Crystal	Space group	Case	Functional	Remark	Result	measured
indium(III) chloride (InCl<sub>3</sub>)	-	two-dimensional crystal	BLYP	-	E<sub>vac</sub> − E<sub>CBM</sub> 4.5 eV	-
LaScTiBiO6	Pm	-	optB86b-vdW	doubtful: it includes the strain energy of another functional's geometry	formation energy per atom -3.0 eV per atom	-
Ru<sub>3</sub>Pt	P-6m2	-	revPBE	-	mean density of states in a window of roughly ±0.2 eV centred on E<sub>F</sub> 1.052 states/eV per atom	-
PdPtGeSi	Pm	biaxially strained by -1.5% in the (100) plane	PET-MAD-S 1.6 (machine-learned potential)	-	V/N 15 Å3/atom	-
ordered Ge<sub>0.875</sub>Si<sub>0.125</sub>	P3m1	-	rSCAN	-	computed band gap 0.4 eV	-
Ti<sub>2</sub>P<sub>4</sub>Se	P-6m2	-	r2SCAN	doubtful: it includes the strain energy of another functional's geometry	formation energy per atom -0.1 eV per atom	-
lutetium nickel borocarbide (LuNi<sub>2</sub>B<sub>2</sub>C)	I4/mmm	P = 6 GPa	optB86b-vdW	-	mean density of states in a window of roughly ±0.2 eV centred on E<sub>F</sub> 0.481 states/eV per atom	-
Sn2GePb5	Pmm2	+1% biaxial strain in the (001) plane	PBEsol	-	mean density of states in a window of roughly ±0.2 eV centred on E<sub>F</sub> 0.217 states/eV per atom; E<sub>strain</sub> 0.842 meV/atom; direction-averaged in-plane stress σ<sub>ip</sub> (positive for tension) 0.372 GPa	-
LuLaRu<sub>6</sub>Sn<sub>4</sub>	P6/mmm	P = 3 GPa	PBEsol	doubtful	mean density of states in a window of roughly ±0.4 eV centred on E<sub>F</sub> 1.078 states/eV per atom	-
rock-salt lead selenide	Fm-3m	-	PET-MAD-S 1.6 (machine-learned potential)	-	V/N 30 Å3/atom	volume 28.45 Å³/atom (120 K, diffraction)
ZrSiO4	F-43m	-	SevenNet-l3i5 (machine-learned potential)	-	formation energy per atom -3.0 eV per atom	ZrSiO4 (zircon, I41/amd): formation enthalpy -2033.4 kJ/mol (298 K)
ThRu2Si2	I4/mmm	-	PET-OMat-S (machine-learned potential)	-	lowest zone-centre optic mode frequency (negative when imaginary) 103.5 cm-1	-
Co2NiAl	Fm-3m	at 6 GPa	vdW-DF-cx	-	net spin moment 0.6 μ_B/atom	-
ZrHf3Si4	Pm	+2.4% biaxial strain in the (001) plane	r2SCAN	-	computed band gap 0.0 eV	-
rock-salt hafnium nitride	-	-	PBE	-	mean density of states in a window of roughly ±0.2 eV centred on E<sub>F</sub> 0.303 states/eV per atom; average Fermi velocity 10.94 10⁵ m/s	-
ordered In<sub>0.5</sub>Ga<sub>0.5</sub>Sb	P3m1	-	PET-OMat-S (machine-learned potential)	-	V/N 33 Å3/atom	-
CrFeSb<sub>2</sub>	P-3m1	-	PBEsol	-	a 3.937 Å; c-axis length 5.280 Å; ρ 8.231 g cm⁻³; mean nearest-neighbour distance 2.588 Å	-
ordered Hg<sub>0.5</sub>Cd<sub>0.5</sub>Se<sub>0.5</sub>Te<sub>0.5</sub>	Pmm2	-	PET-OMAD-S (machine-learned potential)	without LO-TO splitting	ω<sub>max</sub>(Γ) 170 cm-1	-
Sn<sub>3</sub>Se<sub>5</sub>S	-	two-dimensional crystal, under an in-plane biaxial strain of +2%	revPBE	doubtful	ionization potential 6.3 eV	-
Ag<sub>5</sub>Cr<sub>2</sub>Ni<sub>5</sub>O<sub>12</sub>	C2	-	PBE+U	-	V/N 11 Å3/atom	-
β-cobalt	-	-	PBEsol	-	elastic tensor component C<sub>12</sub> 192.6 GPa; elastic tensor component C<sub>44</sub> 162.6 GPa; largest on-site spin moment 1.612 Bohr magnetons; Hill-averaged Poisson ratio 0.293; polycrystalline P-wave velocity 6.421 km/s; polycrystalline shear wave velocity 3.474 km/s	C12 160 GPa (298 K), C44 92 GPa (298 K), Poisson's ratio 0.337 (β (fcc), 298 K); Co (P63/mmc): longitudinal speed of sound 5.88 km/s (293 K), transverse speed of sound 3000 m/s; Co (cubic close-packed (fcc), nanocrystalline, Fm-3m): ordered moment 1.8 μB (film, 21.6 nm, for Co, 300 K, SQUID magnetometry)
ordered Hf<sub>0.5</sub>Zr<sub>0.5</sub>S<sub>2</sub>	P2<sub>1</sub>/m	-	PBEsol	-	ρ 5.670 g cm⁻³; mean nearest-neighbour distance 2.543 Å; a 6.499 Å; cell length b 3.753 Å; c-axis length 10.05 Å; angle β between the conventional lattice vectors a and c 108.0 degrees	-
rhombohedral aluminum carbide	-	-	LDA	doubtful: it includes the strain energy of another functional's geometry	formation energy per atom -0.1 eV per atom	formation enthalpy -208.8 kJ/mol, or -0.3092 eV/atom (298.15 K)
SrPtSb	P-6m2	-	PBEsol	-	ρ 8.577 g cm⁻³; mean nearest-neighbour distance 2.877 Å; a 4.511 Å; c-axis length 4.444 Å; mean distance between the strontium site and the 12 closest atoms 3.423 Å	a = 4.504, c = 4.507 Å (ordered AlB2 type)